Simulation summary

r2SCAN meta-GGA run on orthorhombic BaSO4 (#63) finished: V/N = 16.4 Å³ per atom [observed: BaSO4 (Pnma): volume 14.44 Å³/atom (diffraction)]
r2SCAN+rVV10 run on monoclinic CsKAg4Te2Se (#12) finished: D_calc = 5.96 g/cm3, energy above the lowest-energy combination of other phases = 31 meV atom⁻¹, crystal binding energy relative to isolated atoms = 3.01 eV/atom
GW (G0W0@HSE06) run on tetragonal Zr2PNO5F6 (#109), start: HSE06 finished: calculated electronic band gap = 6.39 eV
r2SCAN meta-GGA run on Ir2Au3 (P21/c) finished: V/N = 16.3 Å³ per atom
r2SCAN+rVV10 run on Ag2Zn2O5 (Pna21) finished: magnetic moment = 0.00 Bohr magnetons per atom
r2SCAN+U+rVV10 run on monoclinic Sn2VO5 (#14) finished: maximum magnetic moment on an individual atom = 1.46 μ_B, μ0M = 0.00 T, energy of the lowest non-ferromagnetic order relative to the ferromagnetic state = -15 meV per magnetic atom
r2SCAN+rVV10 run on monoclinic Zn3NiS5 (#4) finished: V/N = 18.0 Å³ per atom
r2SCAN meta-GGA run on BaNi3Se4 (Pc) finished: maximum magnetic moment on an individual atom = 1.12 μ_B, μ0M = 0.00 T, absolute spin polarisation at the Fermi level = 0.00 %
HSE06 hybrid DFT run on orthorhombic CsPbBi (#62) finished: calculated direct band gap = 1.50 eV, bandgap calculated with spin–orbit coupling (SOC) = 1.27 eV
r2SCAN meta-GGA run on hexagonal BaAl(BO3)F2 (#176) finished: D_calc = 4.47 g/cm3, energy above the lowest-energy combination of other phases = -21 meV atom⁻¹, crystal binding energy relative to isolated atoms = 6.21 eV/atom
r2SCAN+rVV10 run on monoclinic LiAgAl2Te4 (#7) finished: shear modulus μ = 15 GPa, Young's modulus (Y) = 41 GPa
r2SCAN meta-GGA run on monoclinic TiVPd2Si2 (11-2) (#11) finished: surface energy σ = 1.90 J/m2
r2SCAN, from the elastic constants run on tetragonal Ba4TiTa3O12 (#123) finished: polycrystalline longitudinal sound velocity = 6.21 km s⁻¹, polycrystalline transverse sound velocity = 3.59 km s⁻¹, Debye temperature θD calculated from elastic constants = 496 K
r2SCAN meta-GGA run on orthorhombic Fe6Pd (#47) finished: magnetic moment = 2.45 Bohr magnetons per atom
HSE06 hybrid DFT run on tetragonal Pb3SnTe4 (#123) finished: calculated direct band gap = 0.65 eV
r2SCAN meta-GGA run on cubic MgFe3Ni4Sb4 (#215) finished: magnetic moment = 0.00 Bohr magnetons per atom
r2SCAN+rVV10 run on rhombohedral FeAuF6 (#155) finished: maximum magnetic moment on an individual atom = 3.99 μ_B, μ0M = 0.00 T, energy of the lowest non-ferromagnetic order relative to the ferromagnetic state = -93 meV per magnetic atom
r2SCAN meta-GGA run on monoclinic La2Co4Cu5Ag (#12) finished: D_calc = 8.24 g/cm3, energy above the lowest-energy combination of other phases = 76 meV atom⁻¹, crystal binding energy relative to isolated atoms = 4.14 eV/atom, D(EF) = 0.56 per eV per atom
r2SCAN meta-GGA run on triclinic Ca2RuO5 (#2) finished: V/N = 13.0 Å³ per atom
r2SCAN meta-GGA run on orthorhombic ordered In0.6Al0.4N (#33) finished: V/N = 13.2 Å³ per atom
r2SCAN meta-GGA run on orthorhombic Sr5PtC2S2 (#63) finished: formation enthalpy = -1.12 eV/atom
r2SCAN meta-GGA run on monoclinic PbSn2 (101) (#12) finished: surface energy σ = 0.59 J/m2
r2SCAN meta-GGA run on DyPtAu (I4mm) (remark: 4f moments left out) finished: magnetic moment = 0.00 Bohr magnetons per atom
r2SCAN meta-GGA run on rhombohedral KFeO2 (2-1-13) (#146) (remark: perhaps lowered by a distortion) finished: surface energy σ = 0.63 J/m2
r2SCAN+rVV10 run on orthorhombic HfP2Se7 (#43) finished: formation enthalpy = -0.47 eV/atom
r2SCAN meta-GGA run on hexagonal ThNi2Pt3 (#191) finished: formation enthalpy = -0.74 eV/atom
r2SCAN meta-GGA run on tetragonal Y2Si (#139) (remark: the magnetic order is undecided) finished: magnetic moment = 0.15 Bohr magnetons per atom
r2SCAN meta-GGA run on cubic Dy2MgS4 (#227) finished: D_calc = 4.60 g/cm3, energy above the lowest-energy combination of other phases = 12 meV atom⁻¹ [observed: Dy2MgS4 (MnY2S4 type, Cmc21): density 5.26 g/cm³ (X-ray)]
r2SCAN+rVV10 run on rhombohedral MgGe2Bi2 (#166) finished: magnetic moment = 0.00 Bohr magnetons per atom
r2SCAN meta-GGA run on tetragonal Nb2RuRh4Pt (301) (#139) finished: surface energy σ = 2.73 J/m2
r2SCAN+DMFT at 600 K with a fixed double counting run on monoclinic Ti11Mn8SnH8 (#12), double counting: fixed, bands: r2scan, kelvin: 600 finished: relative DMFT spectral weight of the magnetic ions at the poorer gap edge (taken as 0 for no gap or a gap set by a wide band) = 0.00 %
r2SCAN meta-GGA run on monoclinic AgGa2ZrO6 (#7) finished: formation enthalpy = -2.11 eV/atom